DFT results

LiTaO3 in Pnma; HSE06@PBE; theoretical smallest valence-to-conduction band gap at the same k-point: 4.480 eV [measured: LiTaO3 (R3c): smallest direct gap 4.9 eV (298 K)]
MnZnTiO₄ in Imma, No. 74, +1.5% uniaxial strain along [001]; DFT-LDA; magnetic moment per atom: 0.7 μB/atom
Fe₂MnNi₃B₆ in Amm2, No. 38; SevenNet-0 (machine-learned potential); E_form: -0.3 eV/atom
Ag₆GeCrS₈ in Pm, No. 6, -2% biaxial strain in the (010) plane; DFT (PBEsol); cell parameter a: 6.422 Å; unit-cell edge length b: 7.889 Å; cell length c: 6.587 Å; ρ: 5.117 g cm⁻³; mean distance to the closest neighbouring atom: 2.269 Å; shortest S–neighbor distance in the first coordination shell: 2.081 Å
SrHfO3 in Imma; WC; electron effective mass m*: 0.55 m_0
ordered Sn₀.₂₅Ge₀.₇₅Te in Cm, No. 8, -1.5% biaxial strain in the (001) plane; MS2; theoretical energy band gap: 0.3 eV
NiAl₃ in R3̄m, No. 166; DFT (PBE); cell parameter a: 2.855 Å; cell length c: 24.77 Å; ρ: 3.978 g cm⁻³; mean distance to the closest neighbouring atom: 2.557 Å [measured: NiAl3 (Pnma): density 4 g/cm³]
beta-InSe, +1.5% biaxial strain in the (0001) plane, other dimensions held; MACE-MPA-0+D3(BJ) (machine-learned potential) (remark: without LO-TO splitting); ω_max(Γ): 215 1/cm [measured: unstrained InSe (P63/mmc): highest zone-centre phonon 226.7 cm⁻¹ (single crystal, Raman)]
PAsO₄ in Pnma, No. 62, -0.8% biaxial strain in the (001) plane; r²SCAN+rVV10; hole effective mass mh* harmonically averaged over directions: 3.202 m_0; strain energy per atom: 0.600 meV/atom; average of the two in-plane principal stresses (tension taken as positive): -0.974 GPa
NiCu in Pm-3m; DFT (PBEsol) (remark: doubtful); near-Fermi-level density of states (DOS, window half-width ≈ 0.2 eV): 1.194 states/eV per atom; degree of spin polarisation around EF: -53.67 %
ordered Cd₀.₅Hg₀.₅Te in P3m1, No. 156, -3% uniaxial strain along [11-20]; PET-OMAD-S (machine-learned potential); lowest Γ-point phonon frequency excluding acoustic modes (imaginary reported as negative): 20.27 1/cm
Tl₃CeF₆ in Fm3̄m, No. 225, at 0.5 GPa; DFT (PBEsol); cell parameter a: 9.610 Å; ρ: 6.491 g cm⁻³; mean distance to the closest neighbouring atom: 2.493 Å; shortest Ce–neighbor distance in the first coordination shell: 2.219 Å; longest Ce bond length in the first coordination shell: 2.219 Å; relative change in volume ΔV/V0: -1.533 %
Mo4S6TeSe, sheet; DFT (PBEsol); theoretical smallest valence-to-conduction band gap at the same k-point: 1.601 eV
beta-CoAl, at 3 GPa; PET-OMAD-S (machine-learned potential); atomic volume: 11 A^3/atom
LaScSe3 in P3m1; SevenNet-l3i5 (machine-learned potential) (remark: doubtful: it relaxed to a cell whose proportions differ from the given one's by over 8%); atomic volume: 28 A^3/atom
Ga2AlSb3 in P3m1; DFT (PBE); bulk elastic modulus: 45 GPa